Task: estimate the PBE+D3(BJ) result for Cd₂SSe [P3m1] ((11-20) in-plane biaxial strain of +2.25%).
Answer: orientationally averaged effective hole mass (harmonic average) 0.309 m_e

Task: estimate the DFT (PBEsol) result for AuAlSSe [R3m].
Answer: average DOS within approximately ±0.2 eV of the Fermi level 0.200 states/eV per atom and average Fermi velocity 4.379 10⁵ m/s

Task: estimate the DFT (PBEsol) result for Zr₃SrO₆ [R32].
Answer: mass density 5.846 g/cm3, mean NN distance 2.098 Å, cell length a 5.916 Å, c 12.86 Å and average first-shell bond length around the Zr site 2.140 Å

Task: estimate the PET-OMat-S (machine-learned potential) result for NiRuGe₂ [Pmc2₁].
Answer: bulk modulus B0 158 GPa

Q: What does DFT (PBE) give for In2GeSiO7 [Cm]?
A: The V/N is 12.8 Å³ per atom.

In the lab, unstrained AlN (P63mc) shows a volume of 10.43 Å³/atom (diffraction).
Q: What does PBE+D2 give for wurtzite aluminium nitride ([0001] axis strained uniaxially by +1%)?
A: The V/N is 10.6 Å³ per atom.

Q: What does DFT-LDA give for Mg₆GeZnSe₈ [C2/m]?
A: The V/N is 20.1 Å³ per atom.

Q: What does DFT (PBE) give for Cr3FeSi4 [R3] (+3.6% biaxial strain in the (0001) plane, other dimensions held)?
A: The mean NN distance is 2.353 Å, the distance from silicon to the closest atom in its first coordination shell is 2.253 Å and the longest Si bond length in the first coordination shell is 2.957 Å.

In the lab, unstrained Al2O3 (R-3c) shows a volume of 8.49 Å³/atom (298 K, diffraction).
Task: estimate the revTPSS result for aluminum(III) oxide [R3m] ((0001) in-plane biaxial strain of +0.75%).
Answer: V/N 9.3 Å³ per atom

Q: What does rSCAN give for Zn₂Pb₂SeSTe₂ [P3m1] (remark: doubtful: the cell isn't fully relaxed)?
A: The theoretical smallest direct gap is 1.536 eV.

Task: estimate the DFT (PBE) result for HfFe₂BaO₆ [R32] (remark: not the ground state).
Answer: theoretical band gap 0.00 eV

Task: estimate the PET-OMat-S+D3(BJ) (machine-learned potential) result for InSc₂N₃ [C2/m] (C2/m ordering, 44% unlike pairs).
Answer: enthalpy of formation -1.35 eV/atom

Q: What does DFT (PBEsol) give for AlGaN₂ [Pmc2₁]?
A: The V/N is 10.9 Å³ per atom.

Q: What does SevenNet-l3i5 (machine-learned potential) give for TaVC₂ [P-6m2]?
A: The modulus of rigidity (Hill average) is 65.38 GPa, the VRH-averaged elastic modulus E is 179.9 GPa, the c11 is 349.5 GPa, the c12 is 319.8 GPa, the c13 is 34.36 GPa and the c33 is 690.4 GPa.

Q: What does WC give for Au₅Cl₃Br₂ [Immm]?
A: The average DOS within approximately ±0.2 eV of the Fermi level is 0.211 states/eV per atom.

Experimentally, LiAlO2 (P41212) has a formation enthalpy of -1190 kJ/mol (298 K, Kubaschewski's thermochemical tables).
Task: estimate the DFT (PBE) result for LiAlO2 [P3m1].
Answer: enthalpy of formation -2.50 eV/atom

Task: estimate the DFT (PBEsol) result for ScLiS₂ [R-3m] ((0001) in-plane biaxial strain of -3%).
Answer: out-of-plane strain ε⊥ for the (0001) orientation 1.755 %

When GaNi (Pm-3m) is measured, the volume is 12.09 Å³/atom (diffraction).
Task: estimate the DFT (PBEsol) result for CsCl-type GaNi.
Answer: V/N 12.0 Å³ per atom

Q: What does DFT (PBEsol) give for lanthanum lutetium oxide [P3m1] ([11-20] axis strained uniaxially by +0.75%)?
A: The average strain perpendicular to the loading direction is -0.346 %.

Q: What does DFT (PBE) give for ZrPbO₂Se [P4/mmm]?
A: The bulk modulus B0 is 101 GPa.

Task: estimate the r²SCAN+D3(BJ) result for GeSiO₄ [C2] (under 12 GPa).
Answer: theoretical smallest direct gap 4.971 eV

Q: What does DFT (PBE) give for NaH₆SeO₆F [R3]?
A: The me* is 0.90 m_e.

Task: estimate the SCAN result for SbAl₂PAs₂ [Imm2] (remark: doubtful: it includes the strain energy of another functional's geometry).
Answer: enthalpy of formation -0.19 eV/atom

Task: estimate the r²SCAN+rVV10 result for CoInSn2 [P-6m2] (remark: doubtful: it includes the strain energy of another functional's geometry).
Answer: enthalpy of formation 0.09 eV/atom